Calculated properties

Crystal, Space group, Case, Method, Result, measured
Ba2TiO3, Immm, "double counting: fixed, kelvin: 600", "PBEsol+DMFT at 600 K with a fixed double counting, paramagnetic", charge gap of the paramagnetic DMFT solution 0.0 eV; m*/m_DFT from DMFT 1.4; γ_DMFT per f.u. 5.7 mJ/(mol K²); maximum persistent local magnetic moment along one axis in the paramagnetic state (DMFT) 0.3 μB; largest instantaneous local magnetic moment along one axis from DMFT 1.35 μB, -
IrTcW2 (101) surface, "Pmm2, No. 25", -, r²SCAN, surface energy per unit area 2.80 J m⁻², -
CrO6Rb3Sc2, "C2/m, No. 12", compare: mixture, PBE against the same mixture, E(compound) − E(competing-phase mixture) in DFT-PBE 93 meV/atom, -
LuRhSn, "P-62m, No. 189", -, r²SCAN, magnetic moment per atom 0.00 Bohr magnetons per atom, -
AuNa2PtRb, "I4mm, No. 107", -, r²SCAN, magnetic moment per atom 0.00 Bohr magnetons per atom, -
F12Mn2Zn3, "P312, No. 149", -, "a learned potential, which relaxed it where DFT didn't", MLIP equilibrium volume V_0 11.57 Å³ per atom; formation energy E_f from a purely MLIP-based relaxation -2.590 eV per atom; MLIP E_hull (MLIP-relaxed structure) 90 meV/atom, -
C2Cl2O2Pt, "Cmcm, No. 63", -, r2SCAN+D4, theoretical band-gap energy 3.47 eV, -
RuIr2Zn, Cmcm, -, GGA-PBE, formation energy from the elements 0.11 eV per atom, -
Si(NH3)H4, R3m, -, r2SCAN+D4, volume 10.4 Å³ per atom, -
Ag5Lu2O6, "P-31m, No. 162", -, r²SCAN, formation energy from the elements -1.55 eV per atom, -
I12Mn5Na2, "P2/m, No. 10", element: I, "PET-OMat, harmonic (on a structure that the potential relaxed and DFT didn't)", "wavenumber of the lowest-lying q = 0 optical phonon computed with an ML potential (negative for an unstable mode) 26 cm^-1; maximum phonon frequency at Γ from a machine-learned interatomic potential (no NAC) 176 cm^-1; lowest cell-doubling zone-boundary phonon frequency (MLIP, imaginary modes shown as negative) 9 cm^-1; MLIP minimum phonon frequency ω_min (negative if imaginary, otherwise 0) 0 cm^-1; maximum phonon frequency (machine-learning potential) 179 cm^-1; first moment of the normalised phonon DOS from a machine-learned potential 85 cm^-1", -
AgTe2Y, "R-3m, No. 166", -, r²SCAN, magnetic moment per atom 0.00 Bohr magnetons per atom, -
Ac2MgO6Zr, "R-3, No. 148", -, r²SCAN, energy release (−ΔE) for reaction with water ice 0.51 eV per molecule, -
PtSnBr6, R3, gap: HSE06, the Bethe-Salpeter equation (on r2SCAN's bands), E_b^BSE (lowest singlet exciton) 0.480 eV; splitting between the lowest singlet and the first non-dark singlet 0.000 meV; energy of the lowest singlet exciton relative to the lowest triplet 151.8 meV, -
Sr2RhH5, I4mm, -, r2SCAN+rVV10, volume 13.5 Å³ per atom, -
AgAsSe2, "P21/c, No. 14", -, r²SCAN, volume 24.2 Å³ per atom, AgAsSe2 (R-3m): volume = 22.54 Å³/atom (diffraction)
BaCuSe3Y, "Cmcm, No. 63", -, GGA-PBE, formation energy from the elements -1.61 eV per atom, -
C2NS2Br3, Cm, -, r2SCAN+D4, volume 25.4 Å³ per atom, -
CsTlF3, Fm-3m, -, r2SCAN+rVV10, volume 21.4 Å³ per atom, -
monoclinic lanthanum niobate, -, -, GGA-PBEsol, formation energy from the elements -3.21 eV per atom, -
Cr2F6Rb, "Pnma, No. 62", -, r2SCAN+U, maximum local magnetic moment 3.10 μB; spontaneous magnetization 0.62 T; energy change from FM to the most stable non-FM ordering 1 meV per magnetic atom, -
Cl6K2Ni, "Fm-3m, No. 225", -, r2SCAN+rVV10, density 2.72 g/cm^3; cohesive energy per atom 2.91 eV per atom, -
Ac2CoMnO6, "C2/m, No. 12", element: Co, PBEsol+U+V (U and V by linear response), PBEsol+U+V band gap 1.15 eV, -
BaLi2Te2, "I4/mmm, No. 139", -, GGA-PBE, density 4.69 g/cm^3; ΔE vs. competing phases 36 meV/atom; cohesive energy per atom 3.31 eV per atom, -